Computed values

Within PBE0, cesium vanadium trioxide [Pbcm] (remark: it relaxed far from the starting structure) is found to have a calculated E_gap of 5.50 eV. Experiment gives CsVO3 (Pbcm) an optical gap of 3.37 eV (powder, indirect, Tauc plot).
Within LDA, triclinic cupric tungstate is found to have a lattice constant a of 4.583 Å, a b lattice parameter of 4.828 Å, a cell length c of 5.768 Å, an α of 87.55 °, a β of 83.59 ° and an angle between the a and b axes of 87.69 °. In the lab, it shows a = 4.709, b = 5.845, c = 4.884 Å (triclinic cuproscheelite, powder x-ray diffraction, on the paper's own axes).